When the (11-20) surface of SrHfP2 in R3m (5.7 Å film) is calculated with HSE06 hybrid DFT, the calculated smallest direct gap is 0.640 eV.

We ran HLE17 on Al2B2P3Sb(11-20) in R3m (9.1 Å thick film) and found that its calculated smallest direct gap is 1.217 eV.

When InAl3P2Sb2(11-20) in R3m (8.4 Å thick film) is calculated with N12-SX, the calculated smallest direct gap is 1.879 eV.

We ran HSE06 hybrid DFT on ZnSnPSb in Cc and found that its calculated smallest direct gap is 0.873 eV and its hole mass (harmonic mean over directions) is 0.127 m_e.

We ran DFT-LDA on the (100) surface of SrAl2Te4 in I422 (16.4 Å film) and found that its calculated smallest direct gap is 1.641 eV.

When Cd3SeTe2 in Cc is calculated with SOGGA, the calculated smallest direct gap is 0.473 eV.

We ran DFT (PBEsol) on the (010) surface of In5AsSb4 in Cm (6.8 Å film) and found that its calculated smallest direct gap is 0.464 eV.

We ran HSE06 hybrid DFT on HgZn2S3(010) in Cmc2_1 (10.2 Å thick film) and found that its calculated smallest direct gap is 2.036 eV.

When Cs2CaF4(001) in I4/mmm (22.1 Å thick film) is calculated with DFT (PBEsol), the calculated smallest direct gap is 5.600 eV.

We ran HSE12 on Sr2SbBr(101) in I4_1/amd (5.8 Å thick film) and found that its calculated smallest direct gap is 2.115 eV.

We ran HISS on ordered Sn0.8Ge0.2Te(11-20) in R-3m (8.8 Å thick film) (remark: doubtful) and found that its calculated smallest direct gap is 1.021 eV.

We ran HSE06 hybrid DFT on ordered Cs0.2Rb0.8I in Immm and found that its calculated smallest direct gap is 4.788 eV.

We ran HSE06 hybrid DFT on InGaAl3As5(010) in Cm (8.1 Å thick film) and found that its calculated smallest direct gap is 2.026 eV.

We ran HSE06 hybrid DFT on Li5CuO4(100) in P-1 (13.2 Å thick film) and found that its calculated smallest direct gap is 2.822 eV.

We ran HSE06 hybrid DFT on GaAl4As4Sb(100) in I-4m2 (4.1 Å thick film) and found that its calculated smallest direct gap is 2.056 eV.

When MgGaAs in C2 is calculated with WC (remark: doubtful: the gap is so narrow that the bands may be crossed or inverted), the calculated smallest direct gap is 0.092 eV.

We ran HSE06 hybrid DFT on In3AsS3(010) in Cm (6.1 Å thick film) and found that its calculated smallest direct gap is 2.101 eV.

When MgSi2O5 in Cmcm is calculated with HSE06 hybrid DFT, the calculated smallest direct gap is 6.832 eV.

We ran HSE06 hybrid DFT on MgCdSSe(010) in Cm (10.4 Å thick film) and found that its calculated smallest direct gap is 3.110 eV.

When Sr2GeO4(010) in Fddd (13.0 Å thick film) is calculated with HISS, the calculated smallest direct gap is 4.945 eV.

We ran r2SCAN meta-GGA on a (11-20) slab of BaTiF6 (thickness: approx. 7 Å) and found that its calculated smallest direct gap is 5.343 eV.

When ordered GaP0.5As0.5 in P2_1/m is calculated with HSE12, the calculated smallest direct gap is 1.342 eV. Measurements on GaP0.5As0.5 (alloy, F-43m) find a smallest direct gap of 2.04 eV (polycrystal, 1e+17 carriers per cm³, 300 K, electroreflectance).

We ran HISS on Mg2Al2S2Se3 in P-3m1 and found that its calculated smallest direct gap is 2.924 eV.

When a freestanding sheet of SnSe5 in C2/m (thickness of 4 layers) is calculated with HSE12s, the calculated smallest direct gap is 1.445 eV.

We ran HSE06 hybrid DFT on the (10-10) surface of InGeO3 in P-31m (18.5 Å film) and found that its calculated smallest direct gap is 2.567 eV.

When a (001) slab of MgZrN2 (~11 Å thick ({11-20} of the parent hexagonal lattice)) is calculated with HSE06 hybrid DFT, the calculated smallest direct gap is 2.518 eV.

We ran HSE06@PBE on the (100) face of stishovite (SiO2) (6.3 Å thick film) and found that its calculated smallest direct gap is 6.727 eV. In the lab, bulk SiO2 (P42/mnm) shows an optical gap of 8.75 eV (single crystal, 290 K, optical absorption threshold).

When InGa3N2Sb2(11-20) in R3m (3.8 Å thick film) is calculated with HSE06 hybrid DFT, the calculated smallest direct gap is 2.118 eV.

We ran r2SCAN meta-GGA on CaGa2SiN4(100) in I-42m (7.4 Å thick film) and found that its calculated smallest direct gap is 0.401 eV.

When MgAg2TiSe4 in I-4 is calculated with HSE06 hybrid DFT, the calculated smallest direct gap is 2.399 eV.

We ran HISS on AgGaOS(001) in P2_1/c (5.8 Å thick film) and found that its calculated smallest direct gap is 3.706 eV.

When the (11-20) surface of LaPdP in P63/mmc (4.2 Å film) is calculated with HISS, the calculated smallest direct gap is 1.363 eV.